PBEsol predicts that Ni4ZnY (Cmmm) has an average volume per atom of 14 Å3/atom. PBE gives WSnAl2O8 (Cm) ([100], [010] shear strain component = +3.38%) (remark: doubtful) a CBM effective mass of 2.17 m_e. PBE gives Cu3CsS2 (P-3m1) a hole effective mass (harmonic mean over directions) of 0.758 m_e. WC gives CdKSb (P4/nmm) (remark: without LO-TO splitting) an ω_max(Γ) of 144 cm^-1. PBEsol gives La3AlGe (Pm-3m) a DOS within ~0.2 eV of E_F of 1.057 states/eV per atom, a G_VRH of 22.63 GPa, a VRH-averaged elastic modulus E of 57.78 GPa, an elastic stiffness constant C11 of 107.8 GPa, an elastic stiffness constant C12 of 10.75 GPa and an elastic stiffness constant C44 of 12.81 GPa. r2SCAN gives CsAgF3 perovskite (I4/mcm) a DOS within ~0.2 eV of E_F of 0.225 states/eV per atom. RPBE predicts that Ba2PbHf3O9 (P4/mmm) has a calculated energy gap of 3.5 eV. PBEsol gives ordered Ge0.5Sn0.5O2 (P63mc) an average volume per atom of 25 Å3/atom. LDA predicts that zinc silicon nitride (P3m1) has an average volume per atom of 10 Å3/atom. ADP (force field) predicts that fcc nickel has an average volume per atom of 11 Å3/atom. Measurements on it find a volume of 10.94 Å³/atom (293 K, diffraction). PBEsol gives GaInCu2O4 (C2/m) a formation enthalpy of -1.3 eV atom⁻¹. PBE+D3(BJ) predicts that beta-hafnium nitride chloride (under biaxial strain of +1.5% in the (0001) plane, other dimensions fixed) (remark: without LO-TO splitting) has an ω_max(Γ) of 621 cm^-1. Experimentally, unstrained HfNCl (R-3m) has a highest zone-centre phonon of 633 cm⁻¹ (Raman spectroscopy).